vdW-DF-cx predicts that AgGaOS (space group Pmm2) (remark: doubtful) has a density of states within about 0.4 eV of the Fermi level of 0.113 states/eV per atom.
LDA predicts that Se replacing S (site 4 of 4) in Mo₃ReS₈ (space group Pmm2) (substituted fraction x = 1/16) has a density of states within about 0.4 eV of the Fermi level of 0.212 states/eV per atom.
GFN1-xTB (tight binding) predicts that P replacing Si (next to 2 C) in Si₃C (space group P4̄m2) (doped with 8.33% phosphorus) has a density of states within about 0.4 eV of the Fermi level of 0.189 states/eV per atom.
PBE predicts that P replacing Se in PtSeTe (space group P3m1) (substituted fraction x = 1/9) (remark: doubtful: the average over energy may be far from the value at the Fermi level itself, and can even change the other way) has a density of states within about 0.4 eV of the Fermi level of 0.323 states/eV per atom.
PBE gives Au replacing Ag (6-fold site) in EuAg₄Sb₂ (space group R3̄m) (doped with 25% gold) (remark: doubtful) a density of states within about 0.4 eV of the Fermi level of 0.558 states/eV per atom and a spin polarisation near the Fermi level of 69.43 %.
PBE+D3(BJ) gives Al replacing Sn in SnReS₃Se (space group P3m1) (substituted fraction x = 1/4) a density of states within about 0.4 eV of the Fermi level of 0.411 states/eV per atom.
r2SCAN gives Ca replacing Y in tetragonal yttrium dicarbide (substituted fraction x = 1/8) a density of states within about 0.4 eV of the Fermi level of 0.236 states/eV per atom.
LDA gives Zn replacing Ir in RuIr₂NiSi₈ (space group Cmmm) (substituted fraction x = 1/4) a density of states within about 0.4 eV of the Fermi level of 0.289 states/eV per atom.
TPSS predicts that Mo substituting for Ti in HfTi2N3 (space group P-3m1) (25% Mo) has a density of states within about 0.4 eV of the Fermi level of 0.439 states/eV per atom.
SCAN predicts that CaF2-type nickel disilicide has a density of states within about 0.4 eV of the Fermi level of 0.275 states/eV per atom.
r2SCAN+rVV10 predicts that a neutral vacancy on the S sublattice (site 2 of 3) in WNbS₃Te (space group P3m1) (24-atom simulation cell) (remark: doubtful) has a density of states within about 0.4 eV of the Fermi level of 0.542 states/eV per atom.
PBE predicts that spinel tricobalt tetrasulfide has a density of states within about 0.4 eV of the Fermi level of 0.662 states/eV per atom.
r2SCAN predicts that a neutral vacancy on the N sublattice in ScCu₂N₂Cl (space group P6̄m2) (24-atom simulation cell) has a density of states within about 0.4 eV of the Fermi level of 0.522 states/eV per atom.
r2SCAN predicts that Sc replacing Hf (site 1 of 2) in Hf₃Nb₂C₅ (space group R3̄m) (doped with 16.7% scandium) has a density of states within about 0.4 eV of the Fermi level of 0.242 states/eV per atom.
PBEsol predicts that a neutral vacancy on the B sublattice in orthorhombic ruthenium diboride (24-atom simulation cell) has a density of states within about 0.4 eV of the Fermi level of 0.208 states/eV per atom.
PBEsol predicts that dicobalt boride (space group I4/mcm) has a density of states within about 0.4 eV of the Fermi level of 1.061 states/eV per atom, a spin polarisation near the Fermi level of -50.60 % and a largest spin moment on one atom of 1.048 μB. As measured, Co2B (I4/mcm) has an ordered moment of 0.76 μB (tetragonal I4/mcm, for Co, magnetization).